Calculated properties

We ran HSE06 hybrid DFT on Re3Si (Fm-3m) and found that its volume is 14 Å³/atom.

We ran TM on Ba2FePbO6 (Fm-3m, cubic) (under 6 GPa) (remark: not the ground state) and found that its average DOS within approximately ±0.2 eV of the Fermi level is 0.121 states/eV per atom, its DOS spin polarization near E_F is -25.55 % and its maximum atom-resolved spin moment is 2.784 μB.

When YbPd3B2 (P6/mmm, hexagonal) is calculated with DFT (PBEsol), the volume is 14 Å³/atom.

When TiMnO3-II ((0001) in-plane biaxial strain of -0.8%) is calculated with r2SCAN meta-GGA, the magnetic moment is 0.0 μ_B/atom.

When Mg2TaO3 (C2/m, monoclinic) is calculated with DFT (PBEsol) (remark: doubtful: it relaxed to a cell whose proportions differ from the given one's by over 8%), the ΔE_f is -2.1 eV/atom.

When Cd3PbSe4 (Pm-3m, cubic) (with the lattice vectors of Cd3PbS4) is calculated with DFT-LDA, the average DOS within approximately ±0.2 eV of the Fermi level is 0.145 states/eV per atom, the G_VRH is 42.72 GPa, the isotropic Young's modulus in the Voigt–Reuss–Hill (VRH) scheme is 115.1 GPa, the elastic tensor component C11 is 256.2 GPa, the elastic tensor component C12 is 60.99 GPa and the elastic tensor component C44 is 22.70 GPa.

We ran r2SCAN meta-GGA on Mg2Cd2TeSe3 (Cm, monoclinic) and found that its ΔE_f is -1.0 eV/atom.

When FeCo3Pd (P1) (P1 order) is calculated with DFT (PBEsol), the magnetic moment is 1.6 μ_B/atom.

When Zr2CoNi (Amm2, orthorhombic) is calculated with r2SCAN meta-GGA, the longest Zr bond length in the first coordination shell is 2.771 angstrom.

We ran PET-MAD-S 1.6 (machine-learned potential) on Y3RuSn3Ge2 (P-62m, hexagonal) and found that its elastic tensor component C44 is 42.86 GPa, its Poisson's ratio from the Hill-averaged bulk and shear moduli is 0.339, its polycrystalline longitudinal elastic wave velocity v_l is 4.033 km/s, its polycrystalline shear wave velocity is 1.992 km/s and its Debye temperature from elastic wave velocities is 236.7 K.

When Pd9NiAg2 (P4/mmm, tetragonal) ((001) in-plane biaxial strain of -2%) is calculated with EAM (force field), the volume is 15 Å³/atom.

We ran SevenNet-0 (machine-learned potential) on CdSnP2 (Amm2) and found that its G_VRH is 12.82 GPa, its isotropic Young's modulus in the Voigt–Reuss–Hill (VRH) scheme is 35.38 GPa, its Γ-point frequency of the computational cell's topmost phonon branch is 317.4 cm⁻¹, its ΔE relative to the I-42d configuration is 45.92 meV/atom, its Poisson's ratio from the Hill-averaged bulk and shear moduli is 0.380 and its polycrystalline longitudinal elastic wave velocity v_l is 3.796 km/s.

We ran HSE06+D3(BJ) on C4H6N6S3 (C2/c, monoclinic) (remark: doubtful: it includes the strain energy of another functional's geometry) and found that its ΔE_f is 0.0 eV/atom.

When RbLiSe (P4/nmm, tetragonal) (+2.4% [100] uniaxial strain) is calculated with rev-vdW-DF2, the strain energy E_s is 1.748 meV/atom and the axial stress under uniaxial loading (tensile positive) is 0.870 GPa.

We ran GFN1-xTB (tight binding) on Pb3HgSe4 (P4/mmm) and found that its G_VRH is 42.42 GPa, its isotropic Young's modulus in the Voigt–Reuss–Hill (VRH) scheme is 109.6 GPa, its elastic tensor component C11 is 144.1 GPa, its elastic tensor component C12 is 109.7 GPa, its elastic tensor component C13 is 12.21 GPa and its elastic tensor component C33 is 231.0 GPa.

We ran SCAN+rVV10 on Ta11Cr (Cmmm, orthorhombic) ((001) in-plane biaxial strain of +2.4%) and found that its average DOS within approximately ±0.4 eV of the Fermi level is 1.251 states/eV per atom.

We ran TASK on ScGaAl2N4 (C2/m) and found that its directional harmonic mean hole mass ⟨1/m_h*⟩⁻¹ is 0.545 m_0.

When BeMg4Te5 (I-4, tetragonal) is calculated with DFT (PBEsol) (remark: doubtful), the effective mass of electrons is 0.16 m_0.

When AuInO2 (R-3m) is calculated with SevenNet-l3i5 (machine-learned potential), the Debye temperature from elastic wave velocities is 247.3 K.

We ran PET-MAD-S 1.6 (machine-learned potential) on InAlB2P4 (P3m1) and found that its volume is 17 Å³/atom.

We ran MEAM (force field) on Mn5Fe (Amm2, orthorhombic) and found that its compression modulus is 141 GPa.

We ran r2SCAN meta-GGA on Cu2AuTe6 (P-31m, trigonal) and found that its volume is 25 Å³/atom.

We ran PBEsol+DMFT on hexagonal VB2 (with the lattice vectors of MnB2) and found that its maximum PM-phase persistent d-shell moment is 0.126 μB, its highest instantaneous on-site magnetic moment of the d electrons is 1.749 μB and its quasiparticle mass enhancement is 1.164.

We ran HSE06 hybrid DFT on ZrSeTe (P3m1, trigonal) ((0001) in-plane biaxial strain of -2.4%) and found that its theoretical band gap is 0.0 eV.

When C12H12N2O2 (P-1, triclinic) (under 3 GPa) is calculated with rVV10, the volume is 8 Å³/atom.

We ran DFT (PBEsol) on PbCdSe2 (P3m1, trigonal) (under 6 GPa) (remark: doubtful) and found that its effective mass of electrons is 0.70 m_0.

We ran DFT (PBEsol) on Ce2Co2SiGeH2 (P4mm, tetragonal) (remark: doubtful) and found that its average DOS within approximately ±0.2 eV of the Fermi level is 1.629 states/eV per atom.

We ran r2SCAN+rVV10 on Ga2ScAl3N4P2 (Cm) (+2% biaxial strain in the (001) plane) and found that its theoretical band gap is 0.3 eV.

We ran r2SCAN meta-GGA on Ba2Au4CuGe3 (P-4m2, tetragonal) and found that its volume is 22 Å³/atom.

We ran DFT (PBEsol) on MnFeZn2 (I4/mmm) (at 3 GPa) and found that its compression modulus is 157 GPa.

We ran r2SCAN meta-GGA on 4H-Ge (+1% [0001] uniaxial strain) and found that its a-axis length is 3.999 angstrom, its lattice parameter c is 13.28 angstrom, its volumetric mass density is 5.247 g/cm³, its average nearest-neighbor distance ⟨d_NN⟩ is 2.457 angstrom, its min. Ge–1NN distance is 2.457 angstrom and its longest Ge bond length in the first coordination shell is 2.490 angstrom. As measured, unstrained Ge (4-layer polytype, P63/mmc) has a = 3.99, c = 13.107 Å (powder X-ray diffraction refinement). As measured, unstrained Ge (diamond, Fd-3m) has a density of 5.32 g/cm³ (298 K).

We ran SOGGA on InMgSb (R3m) and found that its volume is 26 Å³/atom.